Formula & Symmetry & Case & Method & Remark & Result & measured \\
\hline
In2AuSn2 & P3m1, no. 156 & - & HSE06 hybrid DFT & - & density of states within about 0.2 eV of the Fermi level 0.401 states/eV per atom & - \\
Ir2PtNi & I-4m2 & - & AM05 & - & density of states within about 0.2 eV of the Fermi level 1.150 states/eV per atom; mean Fermi velocity 3.439 10⁵ m/s & - \\
HgMoN2 & P63mc & - & MS1 & - & density of states within about 0.2 eV of the Fermi level 0.201 states/eV per atom & - \\
Ti2In & Cmcm, no. 63 & (001) in-plane biaxial strain of -2.25%, no out-of-plane cell relaxation & DFT (PBEsol) & - & density of states within about 0.2 eV of the Fermi level 0.974 states/eV per atom; energy relative to the unstrained cell 17.03 meV/atom; mean in-plane stress, positive in tension -7.228 GPa & - \\
MgRh2NiC & P4/mmm, no. 123 & - & LAK & - & density of states within about 0.2 eV of the Fermi level 0.257 states/eV per atom & - \\
MnPd2Sn & Fm-3m, no. 225 & - & optPBE-vdW & - & density of states within about 0.2 eV of the Fermi level 0.491 states/eV per atom; mean Fermi velocity 6.205 10⁵ m/s; spin polarisation near the Fermi level -20.08 %; largest spin moment on one atom 3.895 μB & ordered moment = 4.2 μB (for Mn) \\
Ag2CuAl6 & P-3m1, no. 164 & - & r2SCAN+SOC & - & density of states within about 0.2 eV of the Fermi level 0.261 states/eV per atom & - \\
Ga3AsSb2 & P3m1 & at 6 GPa & DFT-LDA & - & density of states within about 0.2 eV of the Fermi level 0.025 states/eV per atom & - \\
ZrTi2CuO & I4/mcm, no. 140 & - & DFT (PBEsol) & - & density of states within about 0.2 eV of the Fermi level 0.857 states/eV per atom; shear modulus (Hill average) 49.61 GPa; Young's modulus (Hill average) 135.5 GPa; elastic constant C11 294.9 GPa; elastic constant C12 114.6 GPa; elastic constant C13 98.32 GPa & - \\
AuSn2Sb & R-3m, no. 166 & - & SCAN+rVV10 & - & density of states within about 0.2 eV of the Fermi level 0.475 states/eV per atom; mean Fermi velocity 9.487 10⁵ m/s & - \\
CoFI & P21/m, no. 11 & - & rVV10 & - & density of states within about 0.2 eV of the Fermi level 0.401 states/eV per atom; spin polarisation near the Fermi level -66.28 %; shear modulus (Hill average) 14.13 GPa; Young's modulus (Hill average) 35.49 GPa; largest spin moment on one atom 2.394 μB; Poisson's ratio (Hill average) 0.256 & - \\
Hf4CoAl & I422 & - & DFT (PBEsol) & - & density of states within about 0.2 eV of the Fermi level 1.000 states/eV per atom; shear modulus (Hill average) 31.42 GPa; Young's modulus (Hill average) 87.24 GPa; elastic constant C11 180.2 GPa; elastic constant C12 120.3 GPa; elastic constant C13 102.7 GPa & - \\
TiWCoCu & Pmmm, no. 47 & [001] axis strained by +2%, remaining dimensions unchanged & r2SCAN meta-GGA & - & density of states within about 0.2 eV of the Fermi level 0.869 states/eV per atom; mean Fermi velocity 3.858 10⁵ m/s & - \\
Sr2Mg2Pt2Si3Ge & C2 & - & HSE06 hybrid DFT & doubtful & density of states within about 0.2 eV of the Fermi level 0.308 states/eV per atom & - \\
Ta3NbRh4 & I4/mmm & - & HSE12s & - & density of states within about 0.2 eV of the Fermi level 0.631 states/eV per atom & - \\
NbPt & Pmma, no. 51 & - & MS-B86bl & - & density of states within about 0.2 eV of the Fermi level 0.832 states/eV per atom; mean Fermi velocity 4.090 10⁵ m/s & - \\
La2PdSi & Amm2, no. 38 & - & N12 & - & density of states within about 0.2 eV of the Fermi level 0.888 states/eV per atom; mean Fermi velocity 2.032 10⁵ m/s & - \\
Pd2AgSn & Fm-3m, no. 225 & - & AM05 & - & density of states within about 0.2 eV of the Fermi level 0.388 states/eV per atom; mean Fermi velocity 9.277 10⁵ m/s & - \\
TiMnMo & Imma, no. 74 & - & r2SCAN meta-GGA & doubtful & density of states within about 0.2 eV of the Fermi level 0.580 states/eV per atom; spin polarisation near the Fermi level 28.87 %; largest spin moment on one atom 2.429 μB & - \\
L21 TaCo2Al & - & -1.5% uniaxial strain parallel to [110] & DFT (PBEsol) & - & density of states within about 0.2 eV of the Fermi level 0.462 states/eV per atom; mean Fermi velocity 2.835 10⁵ m/s; spin polarisation near the Fermi level 13.16 %; largest spin moment on one atom 0.982 μB; energy relative to the unstrained cell 2.723 meV/atom; uniaxial stress, positive in tension -4.317 GPa & unstrained TaCo2Al (Fm-3m): ordered moment = 0.75 μB (for Co) \\
Ti3Pd5 & P4/mmm, no. 123 & - & DFT (PBEsol) & - & density of states within about 0.2 eV of the Fermi level 0.666 states/eV per atom & - \\
PtTlF6 & C2/m, no. 12 & - & r2SCAN+rVV10 & - & density of states within about 0.2 eV of the Fermi level 0.234 states/eV per atom & - \\
YNiHgSi2 & I-4m2, no. 119 & - & HSE06 hybrid DFT & - & density of states within about 0.2 eV of the Fermi level 0.190 states/eV per atom; shear modulus (Hill average) 57.28 GPa; Young's modulus (Hill average) 147.8 GPa; elastic constant C11 177.4 GPa; elastic constant C12 77.48 GPa; elastic constant C13 84.97 GPa & - \\
ZrIn2Ga & I4/mmm, no. 139 & at p = 0.5 GPa & r2SCAN-L & - & density of states within about 0.2 eV of the Fermi level 0.301 states/eV per atom; mean Fermi velocity 7.316 10⁵ m/s & - \\
B2 cobalt aluminide & - & +2.4% shear, axes [110] and [001] & DFT-LDA & - & density of states within about 0.2 eV of the Fermi level 0.505 states/eV per atom; mean Fermi velocity 3.083 10⁵ m/s; energy relative to the unstrained cell 3.207 meV/atom; shear stress 3.925 GPa & - \\
Fe3Ge & Pm-3m, no. 221 & - & mBEEF & - & density of states within about 0.2 eV of the Fermi level 0.483 states/eV per atom; mean Fermi velocity 4.593 10⁵ m/s; spin polarisation near the Fermi level 8.20 %; largest spin moment on one atom 2.587 μB & ordered moment = 2.2 μB (for Fe, magnetization and Mossbauer spectroscopy) \\
W4SiC2P & P-6m2, no. 187 & constrained to the Nb4SiC2P lattice & HISS+SOC & - & density of states within about 0.2 eV of the Fermi level 0.422 states/eV per atom & - \\
PdNiBr6 & R-3, no. 148 & - & PBEsol+SOC & not the ground state & density of states within about 0.2 eV of the Fermi level 0.691 states/eV per atom; largest spin moment on one atom 1.056 μB; largest orbital moment on one atom, in size 0.107 μB & - \\
Fe3PtB2 & Fmm2, no. 42 & - & r2SCAN meta-GGA & - & density of states within about 0.2 eV of the Fermi level 0.398 states/eV per atom; spin polarisation near the Fermi level -48.73 %; largest spin moment on one atom 2.705 μB & - \\
Tl2VF6 & Fm-3m, no. 225 & [111] axis strained by +1.6%, remaining dimensions unchanged & PBEsol+SOC & doubtful: the average over energy may be far from the value at the Fermi level itself, and can even change the other way & density of states within about 0.2 eV of the Fermi level 0.868 states/eV per atom & - \\
Rh2Zr3Cd & Fmmm, no. 69 & constrained to the Rh2CdIn3 lattice & mBEEF & - & density of states within about 0.2 eV of the Fermi level 0.837 states/eV per atom & - \\
TiAlSi & Cmcm, no. 63 & - & r2SCAN meta-GGA & - & density of states within about 0.2 eV of the Fermi level 0.395 states/eV per atom; Drude plasma energy (mean over directions) 4.462 eV; resistivity times mean free path, ρλ (mean over directions) 15.00 10⁻¹⁶ Ω m² & - \\